When La3In (Pm-3m) is measured, the volume is 32.88 Å³/atom (diffraction). According to PBEsol, L12 La3In (Pm-3m) has a mean atomic volume of 31 Å3/atom.
In the lab, P (Cmce) shows a volume of 19.03 Å³/atom (293 K, diffraction). At the optB86b-vdW level, orthorhombic P (Cmce) shows a mean atomic volume of 19 Å3/atom.
At the PBEsol level, rhombohedral In$_2$B$_2$AlP$_5$ (R3m) shows a mean atomic volume of 19 Å3/atom.
As measured, AgNbO3 (Pbcm) has a volume of 12.15 Å³/atom (292 K, diffraction). According to PBE, cubic perovskite AgNbO$_3$ has a mean atomic volume of 13 Å3/atom.